Calculated properties

cubic Laves phase PrPt2 by HSE06 → atomic volume 20 A^3/atom; vs measured: volume = 19.09 Å³/atom (diffraction)
WOF4 in P-1 by LAK → atomic volume 14 A^3/atom; vs measured: WOF4 (C2/m): volume = 14.86 Å³/atom (diffraction)
thenardite-type Cd2SiO4 by PBE → atomic volume 13 A^3/atom
Ba3Tb2P4S16 in Pbcn by HSE06 → atomic volume 26 A^3/atom; vs measured: volume = 24.74 Å³/atom (293 K, diffraction)
YNi2B2C in I4/mmm by r2SCAN → atomic volume 11 A^3/atom
1T-TiS2 in P-3m1 by r2SCAN → atomic volume 20 A^3/atom; vs measured: volume = 18.96 Å³/atom (diffraction)
B1 SrSe by HSE06+D3 → atomic volume 29 A^3/atom; vs measured: volume = 30.23 Å³/atom (diffraction)
alpha-VIr in Cmmm by PBE0 → atomic volume 14 A^3/atom; vs measured: volume = 13.67 Å³/atom (diffraction)